DFT results

1. Zr2CoSb2 (space group F-43m, cubic): r2SCAN, with faces that a learned potential relaxed and DFT didn't E_f (5 nm NP, from slabs relaxed by MLIP, not DFT) -0.401 eV atom⁻¹
2. (001)-oriented Ba2EuZn2 surface (space group I4/mmm, tetragonal): r²SCAN N2 adsorption energy ΔE_ads in the molecular state from r2SCAN -0.84 eV
3. YThCo10 (space group P6/mmm, hexagonal): r²SCAN enthalpy of formation -0.05 eV atom⁻¹
4. SrLaCuSe3 (space group Pnma, orthorhombic): r2SCAN+rVV10 shear elastic modulus 32 GPa, E 81 GPa
5. SiC (space group P-3m1), (0001) surface: band alignment in G0W0 (on r2SCAN's bands) G0W0 ionization potential of the most stable surface 5.41 eV, E_vac − E_CBM (G_0W_0) 3.87 eV [expt.: SiC (4H, P63mc): electron affinity 3.1 eV ((0001) face); SiC (phase not stated): ionisation energy 6.5 eV (approximate value)]
6. NiAs-type baria: r2SCAN+rVV10 total magnetic moment per atom 0.00 μB/atom
7. Ta4GaPb2 (space group I4/mmm, tetragonal): r²SCAN total magnetic moment per atom 0.00 μB/atom
8. Rb4Mg4RhBi3 (space group C2/m): r²SCAN volume per atom 34.2 Å3/atom
9. delafossite copper(I) gallium oxide (space group R-3m, rhombohedral): r²SCAN theoretical density 6.27 g/cm^3, energy relative to competing phases -14 meV per atom, E_coh 4.58 eV atom⁻¹ [expt.: density 6.034 g/cm³ (X-ray)]
10. In15GaN16 (space group P3m1): r2SCAN+rVV10 enthalpy of formation -0.17 eV atom⁻¹
11. HfTi2N3 (space group P6_3/mmc, hexagonal): r²SCAN volume per atom 10.2 Å3/atom
12. TiAl12 (space group Im-3, cubic): r²SCAN total magnetic moment per atom 0.00 μB/atom
13. (1-11)-oriented Be8(SeO5)(SeO4)7 surface (space group P1, triclinic): r²SCAN (remark: may be polar) surface formation energy 0.62 J/m2
14. InNbMoO7 (space group P2_1/m, monoclinic): r2SCAN+rVV10 enthalpy of formation -2.25 eV atom⁻¹
15. Pb2YSbO6 (space group P2_1/c, monoclinic): G₀W₀@r2SCAN (with r2SCAN's spin-orbit coupling added) calculated direct QP gap (G₀W₀+SOC) 3.98 eV, calculated G0W0+SOC direct–fundamental gap difference 0.03 eV
16. SrYGe (space group I4/mmm, tetragonal): r²SCAN enthalpy of formation -0.68 eV atom⁻¹
17. (321)-oriented CdSb2 surface (space group I4_122, tetragonal): r2SCAN+rVV10 (remark: may be polar) surface formation energy 0.56 J/m2
18. YBiO4 (space group P2_1/c, monoclinic): HSE06+D3 enthalpy of formation -2.12 eV atom⁻¹
19. Be4TiN4 (space group P2/c): r²SCAN shear elastic modulus 150 GPa, E 367 GPa
20. M-type gadolinium orthotantalate: r²SCAN volume per atom 12.6 Å3/atom [expt.: GdTaO4 (P2/c): volume 12.61 Å³/atom (diffraction)]
21. Ba4Sm2Cu5TaO14 (space group P4/mbm, tetragonal), O_i: r²SCAN (remark: 4f moments left out) E_b of one added O atom 1.15 eV, volume change on inserting one O atom 0.1 Å3, change in total magnetic moment of the cell on adding one O atom 0.00 μB, unsigned volume change induced by one extra oxygen atom 0.1 Å3
22. (10-12)-oriented ZrMoC2 surface (space group P6_3/mmc, hexagonal): r²SCAN surface formation energy 2.46 J/m2
23. (0001)-oriented Sc2Ta3Hg2C4 surface (space group P-3m1, trigonal): PET-MAD, on structures that it relaxed and DFT didn't (remark: on (0001), next to Hg) dissociative adsorption energy of H2O with fragments on neighboring sites, relaxed and evaluated with a machine-learned potential 0.57 eV
24. Ti2RuBe (space group P4/mmm, tetragonal): r²SCAN enthalpy of formation -0.48 eV atom⁻¹
25. Pb4Ir3WO14 (space group R-3m, rhombohedral): r²SCAN theoretical density 10.69 g/cm^3, energy relative to competing phases 96 meV per atom, E_coh 4.94 eV atom⁻¹, density of states at the Fermi level 0.34 per eV per atom
26. Eu3GaO (space group I4/mcm, tetragonal): r²SCAN bulk modulus K 53 GPa
27. Nb5S8 (space group P312): r2SCAN+rVV10 exfoliation energy per unit area 28.8 meV Å⁻²
28. Al4GeC4 (space group Pnnm, orthorhombic): r²SCAN theoretical density 3.64 g/cm^3, energy relative to competing phases 134 meV per atom, E_coh 5.45 eV atom⁻¹
29. Cd4ZnBe3S8 (space group P-4, tetragonal), Na_Cd: r2SCAN+rVV10, against HSE06's band edges acceptor transition level of the dopant relative to the valence-band maximum 0.49 eV, depth ΔE of the deepest defect level from the closer of E_c and E_v 0.49 eV
30. Cu2O (red copper oxide) (space group P2_1/m, monoclinic): r2SCAN+U+rVV10 bulk modulus K 70 GPa [expt.: Cu2O (Cu2O type, Pn-3m): bulk modulus 105.7 GPa (293 K, adiabatic, Hill average from single-crystal elastic constants, ultrasonic pulse)]
31. SnV(BO3)2 (space group R-3, rhombohedral): r²SCAN bulk modulus K 167 GPa
32. Sr3Ga3Sn2TaO14 (space group P321, trigonal): HSE calculated E_g^dir 4.52 eV, calculated energy gap including spin-orbit interaction 4.48 eV, theoretical density 5.63 g/cm^3, energy relative to competing phases 91 meV per atom